Computed values

Ga2InBSb3P in No. 8, fixed InGa2BAs3P cell; PBEsol; density of electronic states g(E) within roughly 0.2 eV on either side of the Fermi level: 0.163 states/eV per atom
Bi2O2Se in No. 139, uniaxially strained by +0.5% along [100]; PBEsol; volume per atom: 18 Å3/atom; vs measured: unstrained Bi2O2Se (I4/mmm): volume = 18.49 Å³/atom (diffraction)
Rh9VHf2 in No. 164; r²SCAN+SOC; E_f: -0.6 eV per atom
Ga2AlNAs2 in No. 44, uniaxially strained by +2.25% along [100]; GAM; lowest optical phonon frequency at Γ (imaginary shown as negative): 82.06 cm^-1
Zn2SrP2 in No. 164; PBEsol+SOC; me*: 0.32 m_0
BaCu2 in P6/mmm; HSEsol; density of electronic states g(E) within roughly 0.2 eV on either side of the Fermi level: 0.414 states/eV per atom; avg. Fermi velocity vF: 5.122 10⁵ m/s; modulus of rigidity (Hill average): 19.40 GPa; Hill-averaged Young's modulus: 50.07 GPa; second-order elastic constant C11: 69.11 GPa; second-order elastic constant C12: 30.70 GPa
MgBr2 in No. 186; HSE06+D3(BJ); calculated minimum direct energy gap: 5.687 eV; vs measured: MgBr2 (P-3m1): band gap = 8.2 eV
rhombohedral KNbO3 in R3m, +0.75% uniaxial strain along [1-100]; PBEsol (remark: doubtful: the cells may differ in a second way, such as a distortion that only some of them made, so their differences needn't come from the stated change); εs: 45; vs measured: unstrained KNbO3 (perovskite, Amm2): static permittivity = 700 (298 K)
Ga2CdBa2O6 in No. 12; HSE06; me*: 0.36 m_0
CuCo4Y5 in No. 123, fixed Sc5Co4Cu cell; PBEsol; lowest optical phonon frequency at Γ (imaginary shown as negative): 55.56 cm^-1
ZrHfNbN3 in P3m1, -1.5% biaxial strain in the (0001) plane; PBEsol; calculated band gap Eg: 0.0 eV
PbIn2CaCl6 in No. 146; PET-MAD-S 1.6 (machine-learned potential); modulus of rigidity (Hill average): 4.71 GPa; Hill-averaged Young's modulus: 13.05 GPa; second-order elastic constant C11: 29.05 GPa; second-order elastic constant C12: 22.11 GPa; second-order elastic constant C13: 13.76 GPa; second-order elastic constant C33: 19.99 GPa
In3GaAlSb5 in R3m; PBEsol; lowest optical phonon frequency at Γ (imaginary shown as negative): 26.35 cm^-1; lattice thermal conductivity (κxx + κyy + κzz)/3 at 300 K: 8.757 W/m·K; lattice thermal conductivity perpendicular to the c axis at 300 K: 9.882 W/m·K; c-axis component of the lattice thermal conductivity tensor at 300 K: 6.507 W/m·K; direction-averaged lattice contribution to the thermal conductivity at 300 K with every element isotopically pure: 8.823 W/m·K
Al4P3As in P-4m2, +1% biaxial strain in the (001) plane; PBEsol; lowest optical phonon frequency at Γ (imaginary shown as negative): 93.98 cm^-1
Cs2GeF4Br2 in No. 139; HSE06; volume per atom: 30 Å3/atom
CdMg2O3 in No. 164; HSE06+BSE; index of refraction at 589 nm (excitons included): 2.043
Ru3LaSr2O9 in No. 164; PBEsol; E_f: -1.9 eV per atom
FeGa2Te4 in P-42m, -1.2% uniaxial strain along [001]; HISS (remark: not the ground state); calculated band gap Eg: 1.3 eV
La2Mg in No. 139; PET-OMat-S (machine-learned potential); E_f: -0.1 eV per atom
Pb4SeS2Te in No. 65; LDA; volume per atom: 27 Å3/atom
Sr2CdSb2 in Cmc21, -0.5% uniaxial strain along [001]; HSE06 (remark: without LO-TO splitting); highest-frequency Γ mode without LO–TO splitting: 153 cm^-1
ScPdSi in P63/mmc; LAK; calculated band gap Eg: 0.0 eV; vs measured: ScPdSi (Pnma): band gap = 0 eV (a metal, no gap)
In4GaP3As2 in Imm2, on the lattice of In4GaP3Sb2; HSE06; calculated band gap Eg: 0.4 eV
AlB2N3 in No. 119, biaxially strained by +0.5% in the (001) plane; LDA; E_strained − E_unstrained: 0.722 meV atom⁻¹; ⟨σ∥⟩ (tension positive): 3.183 GPa